{"compound": "CuPt-ordered InGaSb2", "space_group": "R3m", "system": "uniaxial strain ∥ [0001]: +1%", "method": "PBE+D3(BJ)", "strain energy [meV per atom]": 0.650, "uniaxial stress (+ tensile, − compressive) [GPa]": 0.748}
{"compound": "triclinic AgSiF6", "space_group": "P-1", "method": "PBEsol", "formation energy from the elements [eV per atom]": -2.4}
{"compound": "rhombohedral NaSbTe2", "space_group": "R-3m", "system": "uniaxial strain ∥ [0001]: +1.2%", "method": "GLLB-SC", "effective mass of electrons [m_e]": 0.17}
{"compound": "monoclinic TaNb2W3C5", "space_group": "Cm", "system": "(010) plane strained biaxially by +2%, remaining dimensions unchanged", "method": "PBE", "N(E) within ~0.4 eV of EF [states/eV per atom]": 0.408}
{"compound": "trigonal In3AlSbAs3", "space_group": "P3m1", "method": "PET-MAD-S 1.6 (machine-learned potential)", "formation energy from the elements [eV per atom]": -0.3}
{"compound": "trigonal Ni2Pd", "space_group": "P-3m1", "method": "EAM (force field)", "remark": "without LO-TO splitting", "top zone-centre optical mode [cm^-1]": 259}
{"compound": "orthorhombic MnZn3", "space_group": "Cmmm", "method": "PET-OMat-S (machine-learned potential)", "remark": "not the ground state", "mean atomic volume [Å³ per atom]": 14, "observed": "MnZn3 (Pm-3m): volume 14.38 Å³/atom (diffraction)"}
{"compound": "hexagonal chromium monosilicide (CrSi)", "space_group": "P63/mmc", "system": "spin polarization neglected", "method": "PBEsol", "remark": "doubtful: it includes the strain energy of another functional's geometry", "energy relative to the FM-initialized state [meV per Cr atom]": 7.44}
{"compound": "wurtzite zinc sulphide", "space_group": "P63mc", "system": "+3% [1-100] uniaxial strain, lateral dimensions fixed", "method": "PBE", "remark": "without LO-TO splitting", "top zone-centre optical mode [cm^-1]": 312, "observed": "unstrained ZnS (F-43m): highest zone-centre phonon 277 cm⁻¹ (Raman scattering at room temperature)"}
{"compound": "orthorhombic IrAsS", "space_group": "Pmn21", "method": "PET-MAD-S 1.6 (machine-learned potential)", "formation energy from the elements [eV per atom]": -0.7}
{"compound": "hexagonal ZrMoS4", "space_group": "P-6m2", "method": "BLYP", "remark": "doubtful: it includes the strain energy of another functional's geometry", "formation energy from the elements [eV per atom]": -1.0}
{"compound": "tetragonal Pt2Ni3", "space_group": "I4/mmm", "method": "PBE", "lattice parameter a [Å]": 2.698, "c-axis length [Å]": 17.73, "ρ [g cm⁻³]": 14.56, "average nearest-neighbor distance [Å]": 2.533}
{"compound": "orthorhombic SiGe", "space_group": "Pmma", "system": "uniaxial strain ∥ [001]: +3.6%", "method": "PET-MAD-S 1.6 (machine-learned potential)", "mean atomic volume [Å³ per atom]": 22}
{"compound": "orthorhombic perovskite magnesium metagermanate", "system": "biaxially strained by +0.5% in the (001) plane", "method": "PBEsol", "mean atomic volume [Å³ per atom]": 9, "observed": "unstrained MgGeO3 (C2/c): volume 10.88 Å³/atom (293 K, diffraction)"}
{"compound": "tetragonal TeSO6", "space_group": "I4/mmm", "system": "under 7.5 GPa", "method": "PBEsol", "lattice parameter a [Å]": 4.973, "c-axis length [Å]": 14.21, "ρ [g cm⁻³]": 4.832, "average nearest-neighbor distance [Å]": 1.672, "average nearest-neighbor distance at the 6-coordinate Te site [Å]": 1.896}
{"compound": "rhombohedral CdZn3Te4", "space_group": "R3m", "method": "r²SCAN0", "computed smallest direct gap [eV]": 2.577}
{"compound": "orthorhombic Li2Ca2SbAs", "space_group": "Pmm2", "method": "MACE-MPA-0 (machine-learned potential)", "mean atomic volume [Å³ per atom]": 24}
{"compound": "orthorhombic chromium(II) orthosilicate (Cr2SiO4)", "space_group": "Fddd", "system": "+3% [001] uniaxial strain, lateral dimensions fixed", "method": "LDA", "net magnetic moment μ [μB per atom]": 0.0}
{"compound": "NaCl-type tin(II) sulfide", "method": "CHGNet 0.3.0 (machine-learned potential)", "mean atomic volume [Å³ per atom]": 25, "observed": "volume 24.39 Å³/atom (diffraction)"}
{"compound": "trigonal Ga2AlAs3", "space_group": "P3m1", "method": "LDA", "remark": "without LO-TO splitting", "top zone-centre optical mode [cm^-1]": 369}
{"compound": "orthorhombic aluminium niobate (AlNbO4)", "space_group": "Cmmm", "system": "(001) plane strained biaxially by +2%, remaining dimensions unchanged", "method": "PBE", "average nearest-neighbor distance [Å]": 1.979, "minimum distance from Nb to its nearest neighbors [Å]": 2.000, "longest Nb bond length in the first coordination shell [Å]": 2.019}
{"compound": "Ni2GeO4", "space_group": "Fd-3m", "system": "-1.6% biaxial strain in the (001) plane", "method": "PBEsol", "remark": "doubtful", "effective mass of electrons [m_e]": 0.80}
{"compound": "LiNi2Sn", "space_group": "Fm-3m", "system": "+2% biaxial strain in the (110) plane, other dimensions held", "method": "r2SCAN", "computed E_gap [eV]": 0.0}
{"compound": "cubic germanium(IV) nitride (Ge3N4)", "space_group": "I-43d", "method": "HSE06@PBE", "computed smallest direct gap [eV]": 3.001}